Calculated properties

At the MACE-MPA-0 (machine-learned potential) level, MgAg2SiTe4 (space group I-4) (remark: without LO-TO splitting) shows a highest zone-center phonon frequency of 301 cm⁻¹. According to r²SCAN, SnGe3 (space group P-4m2) (+2% biaxial strain in the (110) plane) has a volume of 26 Å³ per atom. According to revPBE, zirconium orthosilicate (space group Cmmm) (remark: doubtful: it includes the strain energy of another functional's geometry) has a formation energy of -2.6 eV per atom. Experiment gives ZrSiO4 (zircon, I41/amd) a formation enthalpy of -2033.4 kJ/mol. According to GGA-PBEsol, platinum(IV) selenide (space group P-3m1) (on the lattice of PtS2) has a density of states within about 0.2 eV of the Fermi level of 0.265 states/eV per atom. At the PBE+U level, RbKFeF5 (space group C2/m) shows a largest spin moment on one atom of 4.400 μB. At the revPBE level, PbZnSeTe (space group Fmmm) (at 4 GPa) shows a theoretical band gap of 0.0 eV. According to GGA-PBEsol, Na2AgI3 (space group P-3m1) (+1.6% biaxial strain in the (0001) plane) has a lowest optical phonon at the zone centre (negative if imaginary) of 39.97 cm⁻¹. According to LAK, TaNbN2 (space group Imm2) (-3% biaxial strain in the (100) plane) has a density of states within about 0.2 eV of the Fermi level of 0.045 states/eV per atom. According to GLLB-SC, a 2D sheet of MgP2SnS6 has a mean electron effective mass of 0.66 electron masses. At the GGA-PBEsol level, α-tungstic oxide (space group P4/nmm) (-3% biaxial strain in the (001) plane) (remark: doubtful) shows a hole mass (harmonic mean over directions) of 1.544 m_e and an energy relative to the unstrained cell of 36.17 meV/atom. According to DFT-LDA, Sn3Si5 (space group C2/c) (-2.4% uniaxial strain along [100]) has a mean electron effective mass of 0.26 electron masses. According to GGA-PBE, PtCdPb (space group F-43m) has a volume of 24 Å³ per atom. At the MACE-MPA-0 (machine-learned potential) level, LiAgTe (space group F-43m) shows a volume of 24 Å³ per atom. According to EAM (force field), Ni2AgCu3 (space group Pm) has a bulk modulus of 102 GPa. According to r²SCAN, Pb2HfTiO6 (space group I4mm) (remark: doubtful) has a mean electron effective mass of 0.98 electron masses. According to r²SCAN, rh-indium sesquioxide (remark: doubtful: it includes the strain energy of another functional's geometry) has a formation energy of -1.9 eV per atom. As measured, In2O3 (R-3c) has a formation enthalpy of -925.92 kJ/mol, or -1.9193 eV/atom (α, 298 K). At the PET-MAD-S 1.6 (machine-learned potential) level, GeSiO4 (space group C2) (+0.75% biaxial strain in the (001) plane) shows an energy relative to the unstrained cell of 0.376 meV/atom and a mean in-plane stress, positive in tension of 0.525 GPa. At the GGA-PBE level, GaAlAsSb (space group R3m) shows a volume of 27 Å³ per atom. According to PET-MAD-S 1.6 (machine-learned potential), TaNbC2 (space group P-6m2) has a bulk modulus of 245 GPa. At the MACE-MPA-0 (machine-learned potential) level, Cd2MoC2 (space group Imm2) shows a lowest optical phonon at the zone centre (negative if imaginary) of 27.14 cm⁻¹. According to GGA-PBEsol, rutile MgF2 (space group P42/mnm) has a volume of 11 Å³ per atom. As measured, MgF2 (P42/mnm) has a volume of 10.73 Å³/atom (diffraction). According to GGA-PBEsol, InGa2P2As (space group Imm2) has a mean electron effective mass of 0.06 electron masses. According to GGA-PBEsol, InGa2Sb3 (space group P6_3mc) has a density of 5.599 g/cm³, a mean distance to the nearest neighbour of 2.682 Å, a lattice constant a of 4.411 Å, a lattice constant c of 21.81 Å and a mean distance from the Sb site to its 4 nearest neighbours of 2.711 Å. At the GGA-PBEsol level, FeB-type TiSi (space group Pnma) (-0.8% biaxial strain in the (010) plane) shows a lattice constant a of 6.400 Å, a lattice constant b of 3.643 Å, a lattice constant c of 4.924 Å, a density of 4.394 g/cm³, a mean distance to the nearest neighbour of 2.460 Å and a shortest distance from Si to its first shell of neighbours of 2.390 Å. In the lab, TiSi (Pnma) shows a = 6.55, b = 3.64, c = 4.99 Å (published cell of synthetic TiSi, on the paper's own axes). In the lab, unstrained TiSi (Pnma) shows a density of 4.21 g/cm³ (X-ray). According to HSE, Cu3TaAs2I2 (space group Cmm2) (-0.75% biaxial strain in the (010) plane) has a theoretical band gap of 1.1 eV. According to TPSS, AuCu2AsTe4 (space group P-42m) has a theoretical band gap of 0.0 eV. According to GGA-PBE, a 2D sheet of cobalt dichloride has a largest spin moment on one atom of 2.467 μB. According to HSE06@PBE, SnSi2O6 (space group C2) (-0.8% biaxial strain in the (001) plane) has a theoretical smallest direct gap of 5.286 eV. At the MACE-MPA-0 (machine-learned potential) level, IrPt3Si4 (space group I4mm) shows a bulk modulus of 196 GPa. According to WC, CaZn2P2 (space group P-3m1) (-3% biaxial strain in the (10-10) plane) has a theoretical smallest direct gap of 0.812 eV. At the GGA-PBEsol level, PbH2GeO4 (space group I-42d) (at 6 GPa) shows a volume of 11 Å³ per atom. At the Tersoff (force field) level, SiGe (space group P1) shows a volume of 19 Å³ per atom.